Calculated properties

Crystal & Space group & Case & Method & Remark & Result & observed \\
\hline
wurtzite CSi & - & B4-type starting model & PET-MAD-S 1.6 (machine-learned potential) & - & energy relative to the P63mc phase 9.76 meV/atom & - \\
Ir2O5Pb2 & P4/mmm, no. 123 & - & PBEsol & - & mass density 11.83 g/cm3; average distance from each atom to its closest neighbor 2.145 Å; a-axis lattice constant 5.550 Å; unit-cell parameter c 4.007 Å; average distance from the Pb site to its 10 nearest neighbors 2.798 Å & - \\
α-Bi2O5Se & - & -4.5% (100) biaxial strain, out-of-plane dimension fixed & HSE06 & - & calculated band gap 3.6 eV & - \\
NiSi8Ti7 & Cm, no. 8 & +0.8% isotropic strain within the (100) plane & MACE-MPA-0 (machine-learned potential) & - & cell volume per atom 15 A^3/atom & - \\
D022 TaAl3 & I4/mmm & -2% uniaxial strain along [110] & rev-vdW-DF2 & - & DOS within ~0.2 eV of EF 0.149 states/eV per atom & - \\
Ti3IrSi4 & Pm & +1% biaxial strain in the (001) plane & PBEsol & - & cell volume per atom 14 A^3/atom & - \\
C2MoSi & P3m1, no. 156 & - & PET-MAD-S 1.6 (machine-learned potential) & - & Hill-averaged shear modulus GH 83.38 GPa; E_Hill 221.5 GPa; elastic modulus C11 345.1 GPa; elastic modulus C12 126.3 GPa; elastic modulus C13 135.5 GPa; elastic modulus C33 471.6 GPa & - \\
AlGaN2 & Pmn21, no. 31 & - & PBE & - & bulk modulus K 183 GPa & - \\
orthorhombic tridymite (SiO2) & C2221 & - & HSE06@PBE & - & calculated smallest direct gap 7.427 eV & SiO2 (P42/mnm): optical gap = 8.75 eV (single crystal, 290 K, optical absorption threshold) \\
Cu2In2SbSn & P-4m2, no. 115 & - & MACE-MPA-0 (machine-learned potential) & - & bulk modulus K 55 GPa & - \\
AlGa5In2N8 & P3m1, no. 156 & - & PW91 & doubtful: it includes the strain energy of another functional's geometry & ΔEf -0.4 eV per atom & - \\
Ba2H3NO6 & P-62m, no. 189 & +2.4% isotropic strain within the (0001) plane & PBEsol & - & calculated band gap 2.8 eV & - \\